Computed values

With GGA-PBE, we obtain for body-centered cubic molybdenum (uniaxial [111] strain of +2%) a density of electronic states g(E) within roughly 0.2 eV on either side of the Fermi level of 0.617 states/eV per atom, an average Fermi velocity of 8.081 10⁵ m/s, a Drude ħω_p (rms average over x, y and z) of 8.751 eV, an ab-plane unscreened plasma frequency of 8.731 eV, an ωp ∥ c of 8.790 eV and an orientationally averaged ρλ figure of merit of 5.923 10⁻¹⁶ Ω m². When Mo (Im-3m) is measured, the product of resistivity and mean free path is 6.2 10⁻¹⁶ Ω m² (film, 295 K, by Fuchs' model, Fuchs-Sondheimer fit of resistivity against thickness). When unstrained Mo (Im-3m) is measured, the plasma energy is 7.46 eV (by Drude fit to optical constants), the plasma energy is 7.5 eV and the plasma energy is 7.46 eV (Drude fit by eye to infrared optical constants).

With r²SCAN, we obtain for ScC2 (P6/mmm) (on the lattice of ScB2) a density of electronic states g(E) within roughly 0.2 eV on either side of the Fermi level of 0.464 states/eV per atom and an average Fermi velocity of 6.298 10⁵ m/s.

Calculations on WTaNb2C4 (P4/mmm) (keeping the HfTaNb2C4 lattice) with GGA-PBE (remark: doubtful) yield a density of electronic states g(E) within roughly 0.2 eV on either side of the Fermi level of 0.398 states/eV per atom.

With DFT-LDA, we obtain for PtSnO2 (R-3m) (keeping the PtCoO2 lattice) a density of electronic states g(E) within roughly 0.2 eV on either side of the Fermi level of 0.362 states/eV per atom and an average Fermi velocity of 4.701 10⁵ m/s.

With r²SCAN, we obtain for MoAg (Pmma) (keeping the MoIr lattice) a density of electronic states g(E) within roughly 0.2 eV on either side of the Fermi level of 0.641 states/eV per atom, an average Fermi velocity of 4.837 10⁵ m/s, a Drude ħω_p (rms average over x, y and z) of 5.777 eV and an orientationally averaged ρλ figure of merit of 8.728 10⁻¹⁶ Ω m².

With GGA-PBEsol, we obtain for HfNbN2 (P-6m2) a density of electronic states g(E) within roughly 0.2 eV on either side of the Fermi level of 0.336 states/eV per atom, an average Fermi velocity of 4.710 10⁵ m/s, a GH of 175.8 GPa, a Young's modulus E in the Hill approximation of 442.4 GPa, an elastic tensor component C11 of 559.5 GPa and an elastic tensor component C12 of 189.5 GPa.

With GGA-PBE, we obtain for D022 titanium trialuminide (I4/mmm) a density of electronic states g(E) within roughly 0.2 eV on either side of the Fermi level of 0.437 states/eV per atom and an average Fermi velocity of 4.602 10⁵ m/s.

With r²SCAN, we obtain for hcp rhenium (biaxially strained by -1.2% in the (0001) plane) a density of electronic states g(E) within roughly 0.2 eV on either side of the Fermi level of 0.705 states/eV per atom, an average Fermi velocity of 5.700 10⁵ m/s, a strain-induced change in total energy of 11.42 meV atom⁻¹ and an avg. in-plane stress (+ = tension) of -10.70 GPa.

Calculations on VPdSi (P4/nmm) with PW91 yield a density of electronic states g(E) within roughly 0.2 eV on either side of the Fermi level of 0.991 states/eV per atom.

With GGA-PBEsol, we obtain for hexagonal WC (P-6m2) (+1% biaxial strain in the (0001) plane) a density of electronic states g(E) within roughly 0.2 eV on either side of the Fermi level of 0.154 states/eV per atom, an average Fermi velocity of 5.246 10⁵ m/s, a Drude ħω_p (rms average over x, y and z) of 3.330 eV, an ab-plane unscreened plasma frequency of 3.464 eV, an ωp ∥ c of 3.045 eV and an orientationally averaged ρλ figure of merit of 24.24 10⁻¹⁶ Ω m².

With DFT-LDA, we obtain for beta-cobalt aluminide a density of electronic states g(E) within roughly 0.2 eV on either side of the Fermi level of 0.417 states/eV per atom, an average Fermi velocity of 3.099 10⁵ m/s, a Drude ħω_p (rms average over x, y and z) of 4.109 eV and an orientationally averaged ρλ figure of merit of 16.51 10⁻¹⁶ Ω m².

Calculations on CuWAl6 (P4/mmm) with GGA-PBE yield a density of electronic states g(E) within roughly 0.2 eV on either side of the Fermi level of 0.629 states/eV per atom.

Calculations on L21 YPd2In with GGA-PBEsol yield a density of electronic states g(E) within roughly 0.2 eV on either side of the Fermi level of 0.504 states/eV per atom, an average Fermi velocity of 6.673 10⁵ m/s, a GH of 34.46 GPa, a Young's modulus E in the Hill approximation of 94.29 GPa, an elastic tensor component C11 of 150.8 GPa and an elastic tensor component C12 of 103.3 GPa.

Calculations on AgMo3 (P4/mmm) with LAK yield a density of electronic states g(E) within roughly 0.2 eV on either side of the Fermi level of 0.892 states/eV per atom and an average Fermi velocity of 3.704 10⁵ m/s.

With GGA-PBE, we obtain for WMo2 (I4/mmm) a density of electronic states g(E) within roughly 0.2 eV on either side of the Fermi level of 0.570 states/eV per atom and an average Fermi velocity of 7.022 10⁵ m/s.

Calculations on Ti2NbCN2 (I4/mmm) with r²SCAN yield a density of electronic states g(E) within roughly 0.2 eV on either side of the Fermi level of 0.342 states/eV per atom, a GH of 204.5 GPa, a Young's modulus E in the Hill approximation of 499.3 GPa, an elastic tensor component C11 of 560.8 GPa, an elastic tensor component C12 of 212.9 GPa and an elastic tensor component C13 of 121.5 GPa.

Calculations on RhNiTi2 (P4/mmm) (keeping the RhNiAl2 lattice) with GGA-PBEsol yield a density of electronic states g(E) within roughly 0.2 eV on either side of the Fermi level of 1.201 states/eV per atom.

With vdW-DF-C09, we obtain for hexagonal close-packed silver a density of electronic states g(E) within roughly 0.2 eV on either side of the Fermi level of 0.282 states/eV per atom and an average Fermi velocity of 13.29 10⁵ m/s.

With r²SCAN, we obtain for CsHgBr3 (Pm-3m) (remark: doubtful) a density of electronic states g(E) within roughly 0.2 eV on either side of the Fermi level of 0.105 states/eV per atom.

Calculations on K (Im-3m) with r²SCAN+rVV10 yield a density of electronic states g(E) within roughly 0.2 eV on either side of the Fermi level of 0.684 states/eV per atom and an average Fermi velocity of 9.155 10⁵ m/s.

With r²SCAN, we obtain for MoZr3N4 (P-6m2) a density of electronic states g(E) within roughly 0.2 eV on either side of the Fermi level of 0.507 states/eV per atom, a GH of 128.5 GPa, a Young's modulus E in the Hill approximation of 333.2 GPa, an elastic tensor component C11 of 467.5 GPa, an elastic tensor component C12 of 174.6 GPa and an elastic tensor component C13 of 170.2 GPa.

Calculations on W2Ag (P-3m1) with DFT-LDA yield a density of electronic states g(E) within roughly 0.2 eV on either side of the Fermi level of 0.669 states/eV per atom and an average Fermi velocity of 4.641 10⁵ m/s.

Calculations on AuCu3-type MgPd3 with GGA-PBEsol yield a density of electronic states g(E) within roughly 0.2 eV on either side of the Fermi level of 0.958 states/eV per atom, an average Fermi velocity of 3.287 10⁵ m/s, a Drude ħω_p (rms average over x, y and z) of 6.004 eV and an orientationally averaged ρλ figure of merit of 7.598 10⁻¹⁶ Ω m².

With PBEsol+SOC, we obtain for NaCl-type cadmium selenide (remark: doubtful) a density of electronic states g(E) within roughly 0.2 eV on either side of the Fermi level of 0.209 states/eV per atom.

Calculations on SrLi (Pm-3m) with DFT-LDA yield a density of electronic states g(E) within roughly 0.2 eV on either side of the Fermi level of 1.065 states/eV per atom and an average Fermi velocity of 4.497 10⁵ m/s.

With DFT-LDA, we obtain for NbRu2Al (Fm-3m) (P = 12 GPa) a density of electronic states g(E) within roughly 0.2 eV on either side of the Fermi level of 0.097 states/eV per atom.

Calculations on magnesium plumbide (Fm-3m) with DFT-LDA yield a density of electronic states g(E) within roughly 0.2 eV on either side of the Fermi level of 0.077 states/eV per atom.

Calculations on Ga3PBi2 (I-4m2) with r²SCAN (remark: doubtful) yield a density of electronic states g(E) within roughly 0.2 eV on either side of the Fermi level of 0.044 states/eV per atom.

Calculations on TiS (P-6m2) with DFT-LDA (remark: doubtful) yield a density of electronic states g(E) within roughly 0.2 eV on either side of the Fermi level of 0.196 states/eV per atom.

Calculations on V3Sb (Pm-3n) (on the lattice of Nb3Sb) with GGA-PBEsol (remark: doubtful) yield a density of electronic states g(E) within roughly 0.2 eV on either side of the Fermi level of 0.830 states/eV per atom.

Calculations on A15 V3Si (Pm-3n) with DFT-LDA yield a density of electronic states g(E) within roughly 0.2 eV on either side of the Fermi level of 1.470 states/eV per atom.

Calculations on LuPd2Sn (Fm-3m) with WC yield a density of electronic states g(E) within roughly 0.2 eV on either side of the Fermi level of 0.439 states/eV per atom and an average Fermi velocity of 5.724 10⁵ m/s.